Calculated properties

[B3LYP] KCoO₂ in P4/nmm, (001) biaxial strain, ε = -1% (remark: not the ground state): largest atomic spin magnetic moment = 2.878 μB, ΔE vs. the undeformed cell = 1.639 meV atom⁻¹, ⟨σ∥⟩ (tension positive) = -1.782 GPa
[OFR2] HoCo₃B₂ in P6/mmm, ε_[112̄0] = +1.5%, uniaxial: largest atomic spin magnetic moment = 3.771 μB [expt.: unstrained HoCo3B2 (phase not stated): ordered moment = 5.08 μB (for Ho, 4.5 K, neutron diffraction)]
[r2SCAN+rVV10] VClBr₃ in Pmn2₁, under 1 GPa pressure: largest atomic spin magnetic moment = 0.973 μB
[CAM-B3LYP] CrCdInF6 in P312: largest atomic spin magnetic moment = 2.840 μB
[rVV10] rhombohedral La₂MnNiO₆: largest atomic spin magnetic moment = 2.856 μB [expt.: La2MnNiO6 (double perovskite): ordered moment = 3 μB (ceramic, for Mn, neutron diffraction)]
[LDA] alpha-oxygen (O): largest atomic spin magnetic moment = 1.000 μB
[LDA+U] EuAgTeF in P4/nmm: largest atomic spin magnetic moment = 6.756 μB
[PBEsol] LiSrCuF₆ in P312, ε_[11̄00] = +1.5%, uniaxial: largest atomic spin magnetic moment = 1.128 μB, ΔE vs. the undeformed cell = 0.482 meV atom⁻¹, σ (uniaxial, tension positive) = 0.784 GPa
[LDA] Na₂MnSnCl₆ in R3: largest atomic spin magnetic moment = 4.284 μB, orientationally averaged effective hole mass (harmonic average) = 0.776 m₀
[sX-LDA] CdNiC2O6 in R-3, -1% biaxial strain in the (0001) plane: largest atomic spin magnetic moment = 1.834 μB
[BEEF-vdW] BaMn₂Bi₂ in I4/mmm, under 1 GPa pressure: largest atomic spin magnetic moment = 3.933 μB [expt.: BaMn2Bi2 (ThCr2Si2-type, I4/mmm) at ambient pressure: ordered moment = 3.83 μB (single crystal, for Mn, 4 K, single-crystal neutron diffraction)]
[RS-DDH] PbMnF₆ in R3̄m: largest atomic spin magnetic moment = 2.867 μB
[N12-SX] OsAgO₄ in I4̄: largest atomic spin magnetic moment = 0.550 μB
[r²SCAN] CaFeO₄ in I4̄, with the lattice vectors of CaRuO₄: largest atomic spin magnetic moment = 1.327 μB
[optB86b-vdW] BaMoF₆ in R3̄m: largest atomic spin magnetic moment = 1.675 μB
[BEEF-vdW] RbCeS2 in R-3m, +2.4% uniaxial strain along [1-100]: largest atomic spin magnetic moment = 1.002 μB